Simulation summary

* CoHf₄P (No. 97): PBEsol+DMFT largest persistent d-electron local moment in the paramagnet 0.180 μB, largest instantaneous d-shell magnetic moment 1.446 μB, m*/m_band 1.081
* InAsO₄ (indium orthoarsenate) (No. 141): HSE06+BSE RI at 589 nm (incl. excitons) 1.973
* CuV2Te4 (C2/m): MACE-MPA-0 (machine-learned potential) ΔE_f -0.27 eV per atom
* CaCl₂Sr (No. 166): r2SCAN volume 37.0 Å^3/atom
* CaCu₂SiTe₄ (No. 121): HSEsol CBM effective mass 0.49 m_0
* rock-salt baria (No. 225), (001) in-plane biaxial strain of +2.4%: PBEsol (remark: without LO-TO splitting) highest Γ-point phonon frequency 139 cm⁻¹; vs measured: unstrained BaO (Fm-3m): highest zone-centre phonon = 146 cm⁻¹ (infrared TO mode)
* ZnSiN₂ (zinc silicon nitride) (No. 160): PET-OMAD-S+D3(BJ) (machine-learned potential) C44 73.42 GPa, Poisson's ratio ν_H in the Hill approximation 0.291, polycrystalline longitudinal sound velocity 8.013 km/s, polycrystalline shear wave velocity 4.353 km/s, Debye temperature from elastic constants 665.4 K
* Cu₂Se (dicopper selenide) (No. 224): r2SCAN0 calculated min. direct gap 3.844 eV; vs measured: Cu2Se (fluorite, Fm-3m): band gap = 1.2 eV (300 K, direct, uncertain)
* NPdScTi₂ (No. 140): LDA ΔE_f -1.31 eV per atom
* C₄GeSi₄Ta (No. 8): PBEsol Debye temperature from elastic constants 561.1 K
* La₂MgO₆Sn (No. 148): PBEsol static relative permittivity 78.8; vs measured: La2MgO6Sn (P21/c): static permittivity = 19.7 (powder, Hakki-Coleman microwave resonator)
* Ag₃Nb (No. 129): r2SCAN lowest optical-branch frequency at the BZ center (negative for an imaginary mode) 60.18 cm⁻¹
* NbPt₂Ru (No. 123): PET-MAD-S 1.6 (machine-learned potential) volume 15.1 Å^3/atom
* Fe₂IrPb₄RuSr₂ (No. 21): LDA+SOC density of electronic states g(E) within roughly 0.2 eV on either side of the Fermi level 1.083 states/eV per atom, largest on-site spin moment 2.251 μB, maximum absolute local orbital moment 0.104 μB
* 3R-WS2 (R3m), -1.2% uniaxial strain along [1-100]: r2SCAN+D3(BJ) lowest optical-branch frequency at the BZ center (negative for an imaginary mode) 299.9 cm⁻¹, average lattice thermal conductivity at 300 K 134.3 W/m-K, in-plane (⊥ c) lattice thermal conductivity at 300 K 199.9 W/m-K, lattice thermal conductivity (κ_xx + κ_yy + κ_zz)/3 at 300 K with one isotope per element 183.9 W/m-K; vs measured: unstrained WS2 (P63/mmc): thermal conductivity = 53 W/(m K) (bilayer), thermal conductivity = 124 W/(m K) (in the basal plane, 295 K)
* AuCu₂La₃ (No. 123): PBEsol volume 24.0 Å^3/atom
* Ca₅O₆V (No. 12), [010] axis strained uniaxially by -2%: PBEsol+DMFT (remark: not the ground state) largest persistent d-electron local moment in the paramagnet 2.934 μB, largest instantaneous d-shell magnetic moment 3.003 μB
* AsLa₃P₄Sc₂ (No. 71): r2SCAN mean bond length at the Sc site for 6-fold coordination 2.860 Å
* Ge₃MoSiW (No. 8): r2SCAN volume 14.6 Å^3/atom
* BaCaAu2Ag2 (P-3m1), at 8 GPa: MS-B86bl volume 22.8 Å^3/atom
* HgZnSSe (P3m1), +2% biaxial strain in the (0001) plane: r2SCAN calculated VBM–CBM gap 0.32 eV
* Ba₂GaNbO₆ (No. 225), +3% biaxial (111) strain at constant perpendicular cell length: TASK calculated min. direct gap 3.964 eV
* I₂LiO₆Rb (No. 6): PBEsol ΔE_f -1.01 eV per atom
* Cd2Zn3Te5 (I-4m2): HSE06 lowest optical-branch frequency at the BZ center (negative for an imaginary mode) 33.91 cm⁻¹